First-principles data

formula, symmetry, observed, method, result
Pnma SrHfO3(010) on Pm-3m PbTiO3(100), -, -, r2SCAN+rVV10, work of separation 3.02 J/m²; shortest distance across 1.94 Å; interface dipole -2.46 eV
cadmium diarsenide, I4122, formation enthalpy -23.4 kJ/mol (by electromotive force measurements), r2SCAN+rVV10, formation energy -0.13 eV per atom